| Formula | Symmetry | experimental value | Functional | Static dielectric constant |
|---|---|---|---|---|
| KBeAs | C2/m | - | r²SCAN | 9.5 |
| NaBiTi2O6 | P1 | Bi0.5Na0.5TiO3 (alloy, perovskite, rhombohedral, R3c): static permittivity 705 (ceramic, 298 K, at 100 kHz, 95% dense, LCR meter) | r²SCAN | 94.0 |
| cubic BaCl2 | Fm-3m | BaCl2 (Pnma): static permittivity 11.4 (293 K, anhydrous, at 60 MHz) | r²SCAN+rVV10 | 6.8 |
| GeS | P63mc | GeS (Pnma): static permittivity 25.1 (along c) | r²SCAN | 7.7 |
| Cs2NaYCl6 | Fm-3m | - | r²SCAN+rVV10 | 7.3 |
| CuAuH2S2 | P2/c | - | r²SCAN+D4 | 6.0 |
| CsGeClF2 | P2_1/m | - | r²SCAN+rVV10 | 6.9 |
| zinc-blende GaAs | F-43m | static permittivity 13.1 (300 K) | r²SCAN | 13.6 |
| Tl2AgCuS2 | Pccm | - | r²SCAN | 47.7 |
| zinc-blende GeSi | F-43m | - | r²SCAN+rVV10 | 12.9 |
| Cs2Pd3Se4 | Fmmm | Cs2Pd3Se4 (monoclinic, Cs2Pd3S4 type, C2/m): static permittivity 8 (approximate value) | r²SCAN+rVV10 | 9.3 |
| Ba7(CN2)3F8 | C2/m | - | r²SCAN | 11.1 |
| Ba2LaBiO6 | C2/m | - | HSE06 | 24.8 |
| Cs2MgF4 | I4/mmm | - | r²SCAN | 6.6 |
| PdP2 | C2/c | - | r²SCAN | 19.8 |
| KNa3Cl4 | Pm-3m | - | r²SCAN+rVV10 | 6.7 |